Simulation summary

Within r2SCAN meta-GGA, rocksalt ZnTe (Fm-3m) is found to have a formation energy of -0.23 eV per atom. Measurements on ZnTe (cubic, F-43m) find a formation enthalpy of -120 kJ/mol.
Within GGA-PBEsol, cubic CoMn (Pm-3m) is found to have a density of states within about 0.2 eV of the Fermi level of 0.915 states/eV per atom, a mean Fermi velocity of 2.959 10⁵ m/s, a spin polarisation near the Fermi level of 80.46 % and a largest spin moment on one atom of 2.733 μB.
orthorhombic Pt2Rh2LaSm (Imm2) was studied in GGA-PBEsol, where its volume equals 18.4 Å³ per atom.
cubic AlNiRu2 (Fm-3m) (P = 4 GPa) was studied in GGA-PBE, where its density of states within about 0.2 eV of the Fermi level equals 1.102 states/eV per atom and its mean Fermi velocity equals 2.788 10⁵ m/s.
Hg2STe (R3m) (on the lattice of Cd2STe) was studied in GGA-PBEsol, where its elastic constant C33 equals 84.83 GPa, its elastic constant C44 equals 9.78 GPa, its Poisson's ratio (Hill average) equals 0.395, its longitudinal speed of sound in a polycrystal equals 2.960 km/s, its transverse speed of sound in a polycrystal equals 1.235 km/s and its elastic Debye temperature equals 135.0 K.
Within HSE06@PBE, cubic ZrOS (P213) is found to have a theoretical band gap of 3.78 eV.
Au2Al (P63/mmc) was studied in r2SCAN+rVV10, where its density of states within about 0.2 eV of the Fermi level equals 0.218 states/eV per atom.
monoclinic W5Mo3N8 (C2/m) was studied in PET-OMat-S (machine-learned potential) (remark: doubtful: the cells may differ in a second way, such as a distortion that only some of them made, so their differences needn't come from the stated change), where its formation energy equals -0.36 eV per atom.
Within PW91, cubic Zn2NaKF6 (Fm-3m) (-3% axial strain in the [001] direction) (remark: doubtful) is found to have a hole mass (harmonic mean over directions) of 1.108 m_e.
B1 InP was studied in GGA-PBE, where its bulk modulus equals 74 GPa. Experimentally, InP (Fm-3m) has a bulk modulus of 130 GPa (6-coordinate, high-pressure phase).
Within HSE06@PBE, tetragonal HfO2 (P = 20 GPa) is found to have a theoretical smallest direct gap of 6.542 eV. In the lab, HfO2 (monoclinic, P21/c) at ambient pressure shows a smallest direct gap of 5.61 eV (powder, 300 K, diffuse reflectance).
orthorhombic HgMg2Se2S (Cmc21) was studied in MS2, where its mean electron effective mass equals 0.22 electron masses.
tetragonal TiZrO4 (P-4m2) (P = 2 GPa) was studied in rigid-ion Morse (force field), where its volume equals 11.1 Å³ per atom.
Within GGA-PBE, MgCdSn2O6 (R3) (+2% biaxial strain in the (0001) plane) is found to have a volume of 12.9 Å³ per atom.
trigonal Mg3S2Se (P-3m1) (-1% equibiaxial strain in (11-20)) was studied in DFT-LDA, where its theoretical smallest direct gap equals 2.980 eV.
cubic SnZrSr2O6 (Fm-3m) was studied in r2SCAN meta-GGA, where its volume equals 13.9 Å³ per atom.